According to AM05, CdBeGe₂As₄ (space group I4̄, No. 82) has a calculated direct gap E_g,dir of 0.334 eV.

According to HSE06, GaCdCuS₃ (space group Cm, No. 8) has a calculated direct gap E_g,dir of 1.449 eV.

At the WC level, Tl₂CaBr₄ (space group C2/m, No. 12) shows a calculated direct gap E_g,dir of 3.377 eV.

At the SCAN0 level, Bi₂Ba₅OSe (space group P4/mmm, No. 123) shows a calculated direct gap E_g,dir of 1.798 eV.

According to r2SCAN, Sr3InPO3 (space group P63/mmc) has a calculated direct gap E_g,dir of 0.420 eV.

According to evGW0@r2SCAN, In2GaP2Sb (space group I-4m2) (at 1 GPa) has a calculated direct gap E_g,dir of 0.945 eV.

According to HSE06, LiNaSe (space group R3̄m, No. 166) has a calculated direct gap E_g,dir of 3.529 eV.

According to DD-RSH-CAM, Al₃As₂Bi (space group Imm2, No. 44) has a calculated direct gap E_g,dir of 1.223 eV.

According to mBEEF, Be₂KCsBr₆ (space group Cm, No. 8) ((100)-plane biaxial strain: +1.5%, cell clamped out of plane) has a calculated direct gap E_g,dir of 5.289 eV.

According to PBE0, TiZrSr₂O₆ (space group C2/m, No. 12) ((001)-plane biaxial strain: +1.6%, cell clamped out of plane) has a calculated direct gap E_g,dir of 4.844 eV.

At the LDA level, AlGaInSb₃ (space group Cm, No. 8) shows a calculated direct gap E_g,dir of 0.327 eV.

At the HSE06 level, In₂Na₂TeSe₃ (space group C2, No. 5) (at the lattice parameters of Ag₂In₂TeSe₃) shows a calculated direct gap E_g,dir of 2.502 eV.

At the DD-RSH-CAM level, solid hydrogen peroxide (HO) (space group P4₁2₁2, No. 92) (2 GPa) shows a calculated direct gap E_g,dir of 11.08 eV.

At the LDA level, AuBiW2O8 (space group I-4) shows a calculated direct gap E_g,dir of 1.609 eV.

At the HSE06+D3(BJ) level, PS₂ (space group C2/m, No. 12) shows a calculated direct gap E_g,dir of 2.086 eV.

According to evGW0@r2SCAN, Mg₅SSeTe₃ (space group R3m, No. 160) (+0.8% [0001] uniaxial strain) has a calculated direct gap E_g,dir of 3.186 eV.

At the WC level, MgHgZn2S4 (space group I-42m) shows a calculated direct gap E_g,dir of 1.532 eV.

According to DD-RSH-CAM+SOC, ZnMg₄Se₅ (space group R3m, No. 160) has a calculated direct gap E_g,dir of 3.700 eV.

According to TASK, wurtzite-derived Mg₂SbN₃ has a calculated direct gap E_g,dir of 2.701 eV.

In experiments on Al0.75Ga0.25N (alloy, wurtzite, P63mc), the band gap is 5.25 eV (film, 300 K, deep-UV photoluminescence). According to PBEsol, Al₃GaN₄ (space group C2/m, No. 12) (-0.5% equibiaxial strain in (001)) has a calculated direct gap E_g,dir of 3.487 eV.

At the GW (G0W0@PBEsol) level, MgBaS₂ (space group Cmcm, No. 63) shows a calculated direct gap E_g,dir of 3.740 eV.

According to MN15-L, SnSi₇ (space group Amm2, No. 38) has a calculated direct gap E_g,dir of 0.630 eV.

According to LDA, HgMg₃O₄ (space group Cmmm, No. 65) has a calculated direct gap E_g,dir of 1.198 eV.

When unstrained Cu2ZnSiS4 (wurtz-stannite, Pmn21) is measured, the smallest direct gap is 3.39 eV (single crystal, E perpendicular to c, extrapolated to 0 K, piezoreflectance). At the HSE06 level, Cu2ZnSiS4 (space group Pmn21) (-1.5% biaxial strain in the (001) plane) shows a calculated direct gap E_g,dir of 2.784 eV.